Experimentally, NiSi (Pnma) has a band gap of 0 eV (a metal, no gap). NiSi (space group Pmmn) was studied in AM05, where its calculated band gap equals 0.00 eV.
When unstrained InSe (γ, R3m) is measured, the band gap is 1.25 eV (single crystal, 298 K, PL peak energy, exfoliated multilayer flake about 20 nm thick, photoluminescence). Within rev-vdW-DF2, γ-InSe (space group R3m) (+2.4% biaxial strain in the (10-10) plane, other dimensions held) (remark: doubtful: the gap is so narrow that the bands may be crossed or inverted) is found to have a calculated band gap of 0.11 eV.
Within HSE, MgCd2ZnO4 (space group Pmm2) is found to have a calculated band gap of 0.16 eV.
Within evGW0@r²SCAN, BiTiBaNaO6 (space group F-43m) (+1% biaxial strain in the (001) plane) is found to have a calculated band gap of 2.60 eV.
Within GGA-PBEsol, WC-type RuB (at 4.5 GPa) is found to have a calculated band gap of 0.00 eV.
Within SCAN0, BeCu2SiTe4 (space group I-42m) is found to have a calculated band gap of 1.71 eV.
Within HSE03+SOC, NbW3Ni4Ge4 (space group Pm) (+0.75% biaxial strain in the (001) plane) is found to have a calculated band gap of 0.00 eV.
Measurements on Cu2BaGeS4 (trigonal) find a band gap of 2.49 eV (single crystal). Within RS-DDH, Cu2BaGeS4 (space group I-42m) is found to have a calculated band gap of 1.96 eV.